DFT results

DFT-PBE run on orthorhombic Nb3TaAs2P2 (Pmm2, orthorhombic) finished: volume = 17 Å³ per atom
PET-OMat-S (machine-learned potential) run on monoclinic silver zinc gallium oxide (AgZn2GaO4) (P2/m, monoclinic) finished: volume = 12 Å³ per atom
DFT (LDA) run on rock-salt manganese(II) telluride (Fm-3m, cubic) (remark: not the ground state) finished: volume = 20 Å³ per atom; vs experimental value: volume 26.73 Å³/atom (diffraction)
DFT-PBEsol run on rhombohedral Lu-Zn compound Lu2Zn17 (R-3m, rhombohedral) finished: volume = 15 Å³ per atom; vs experimental value: volume 15.85 Å³/atom (diffraction)
DFT-PBEsol run on SbVO4 (I-4m2) (remark: not the ground state) finished: volume = 12 Å³ per atom
revTPSS run on trigonal indium gallium phosphide (In2GaP3) (P3m1, trigonal) finished: volume = 24 Å³ per atom
DFT-PBEsol run on rhombohedral ordered Ge1.5Si1.5N4 (R3, rhombohedral), -1.5% uniaxial strain along [0001] finished: volume = 10 Å³ per atom
DFT-PBEsol run on orthorhombic PSe2F (Amm2, orthorhombic) finished: volume = 27 Å³ per atom
DFT-PBE run on orthorhombic HfGeO4 (hafnium germanate) (Cmmm, orthorhombic) finished: volume = 11 Å³ per atom; vs experimental value: HfGeO4 (I41/a): volume 10.34 Å³/atom (diffraction)
EAM (force field) run on Au (Fm-3m), at 7.5 GPa finished: volume = 17 Å³ per atom; vs experimental value: Au (Fm-3m) at ambient pressure: volume 16.88 Å³/atom (293 K, diffraction)
PET-MAD-S 1.6 (machine-learned potential) run on Pb3SiGe4 (P-43m) finished: volume = 29 Å³ per atom
DFT-PBEsol run on tetragonal ordered Al0.5Ga0.5P (P-4m2, tetragonal) finished: volume = 20 Å³ per atom